When monoclinic InGaAlN3 (space group Cc, #9) (-0.8% uniaxial strain along [010]) is calculated with PBE, the average volume per atom is 12.6 Å^3/atom.
When monoclinic Ga2Al4As3Sb3 (space group Cm, #8) (-0.75% biaxial strain in the (100) plane) is calculated with PBEsol, the energy difference ΔE with respect to the unstrained lattice is 0.904 meV per atom and the average in-plane stress (tensile positive) is -0.716 GPa.
When body-centered cubic columbium is calculated with PBEsol, the near-Fermi-level density of states (DOS, window half-width ≈ 0.2 eV) is 1.468 states/eV per atom, the avg. Fermi velocity vF is 5.766 10⁵ m/s, the G_VRH is 30.57 GPa, the isotropic Young's modulus in the Voigt–Reuss–Hill (VRH) scheme is 86.86 GPa, the elastic constant C11 is 264.5 GPa and the elastic constant C12 is 142.4 GPa. In experiments on Nb (Im-3m), the shear modulus is 37.5 GPa (bcc), the Young's modulus is 103 GPa (bcc, 298 K), the C11 is 246 GPa (single crystal, 298 K, adiabatic) and the C12 is 134 GPa (cubic, single crystal, 298 K).
We ran PBEsol on RuSi2 (space group Fm-3m) (on the lattice of CoSi2) and found that its near-Fermi-level density of states (DOS, window half-width ≈ 0.2 eV) is 0.593 states/eV per atom and its avg. Fermi velocity vF is 6.435 10⁵ m/s.
When tetragonal WGeSi (space group I4mm, #107) is calculated with PBE, the elastic constant C13 is 91.78 GPa, the elastic constant C33 is 414.1 GPa and the elastic constant C44 is 163.8 GPa.
We ran r2SCAN on monoclinic YV4Mn3O12 (space group C2/m, #12) and found that its net magnetization is 0.13 μB per atom.
When RhCuCd4 (space group I422) (on the lattice of RhAuCd4) is calculated with r2SCAN (remark: doubtful: the k-mesh, or the interpolation on it, may be too coarse), the near-Fermi-level density of states (DOS, window half-width ≈ 0.2 eV) is 0.153 states/eV per atom.
When trigonal ordered Ge0.625Si0.375 (space group P3m1, #156) is calculated with RPBE (remark: doubtful: it includes the strain energy of another functional's geometry), the E_f is 0.04 eV atom⁻¹.
When 1T-PtSe2 (space group P-3m1) (+0.8% biaxial strain in the (0001) plane) is calculated with optB88-vdW (remark: doubtful: it relaxed to a cell whose proportions differ from the given one's by over 8%), the average volume per atom is 22.1 Å^3/atom. In experiments on unstrained PtSe2 (P-3m1), the volume is 20.18 Å³/atom (diffraction).
When In2AlP2As (space group P3m1) is calculated with GFN1-xTB (tight binding), the elastic constant C44 is 16.83 GPa, the Poisson's ratio νH in the Hill approximation is 0.347, the empirically predicted hardness HV is 3.224 GPa, the aggregate compressional wave velocity VP is 4.550 km/s, the transverse elastic wave velocity in the polycrystal is 2.204 km/s and the Debye temperature from elastic constants is 253.0 K.
When pyrite-type TiO2 (space group Pa-3) is calculated with GFN1-xTB (tight binding), the G_VRH is 65.16 GPa, the isotropic Young's modulus in the Voigt–Reuss–Hill (VRH) scheme is 171.8 GPa, the elastic constant C11 is 221.6 GPa, the elastic constant C12 is 125.5 GPa, the elastic constant C44 is 79.89 GPa and the Poisson's ratio νH in the Hill approximation is 0.318. Experimentally, TiO2 (rutile, P42/mnm) has a shear modulus of 115 GPa (isotropic average) and a Young's modulus of 284.2 GPa (polycrystal, 298 K). Experimentally, TiO2 (tetragonal) has a Poisson's ratio of 0.268 (polycrystal, 293 K).
We ran PBE+U on monoclinic Sr3MnGe2O9 (space group C2/c, #15) and found that its unit-cell parameter a is 12.94 Å, its lattice constant b is 7.363 Å, its c is 11.25 Å and its conventional unit-cell parameter β is 112.0 °.
When orthorhombic ZrNb3O8 (space group Pmm2, #25) is calculated with PBE, the density is 3.604 g/cm^3, the nearest-neighbor distance averaged over all atoms is 1.948 Å, the unit-cell parameter a is 4.125 Å, the lattice constant b is 6.620 Å, the c is 8.402 Å and the Nb-site bond length averaged over the 5 nearest neighbours is 1.998 Å.
When tetragonal AgIn2Sn2 (space group I4/mmm, #139) is calculated with r2SCAN+rVV10, the near-Fermi-level density of states (DOS, window half-width ≈ 0.2 eV) is 0.389 states/eV per atom.
When orthorhombic NbWSi4 (space group F222, #22) is calculated with PBE (remark: doubtful: it includes the strain energy of another functional's geometry), the E_f is -0.36 eV atom⁻¹.
When AgSn2Sb2 (space group P-3m1) (at 2 GPa) is calculated with PBE, the near-Fermi-level density of states (DOS, window half-width ≈ 0.2 eV) is 0.520 states/eV per atom.
We ran rVV10 on monoclinic indium(II) selenide and found that its calculated band gap is 0.90 eV. Experiment gives InSe (layered bulk crystal, polytype not specified, R3m) a band gap of 1.35 eV (optical transmission).
We ran LAK on tetragonal PbSn4Se5 (space group I4/mmm, #139) (+2.4% uniaxial strain along [100]) and found that its energy difference ΔE with respect to the unstrained lattice is 3.050 meV per atom and its uniaxial stress (+ tensile, − compressive) is 1.357 GPa.
We ran PBEsol on rhombohedral InAlO3 (space group R-3c, #167) and found that its lowest optical-branch frequency at the BZ center (negative for an imaginary mode) is -139.0 cm^-1, its ε∞ (isotropic average) is 4.537, its zero-frequency electronic refractive index (directional average) is 2.130 and its Δn (ne − no) is -0.031.
When rhombohedral calcium titanium trioxide (space group R-3, #148) is calculated with PBEsol, the static dielectric constant κ is 18.9. In the lab, CaTiO3 (Pnma) shows a static permittivity of 165 (293 K, approximate value).
We ran PBE on Cr3Ge (space group Pm-3m) and found that its E_f is 0.22 eV atom⁻¹.
When rhombohedral ZrSi4CGe4 (space group R3m, #160) (at 3 GPa) is calculated with PET-OMAD-S (machine-learned potential), the average volume per atom is 18.3 Å^3/atom.
When GaAl6As6Bi (space group R3m) is calculated with PBE, the density is 4.253 g/cm^3, the nearest-neighbor distance averaged over all atoms is 2.499 Å, the unit-cell parameter a is 4.121 Å, the c is 70.88 Å and the Bi-site bond length averaged over the 4 nearest neighbours is 2.679 Å.
When trigonal HfTaN2 (space group P-3m1, #164) is calculated with PBE, the near-Fermi-level density of states (DOS, window half-width ≈ 0.2 eV) is 0.426 states/eV per atom and the avg. Fermi velocity vF is 4.787 10⁵ m/s.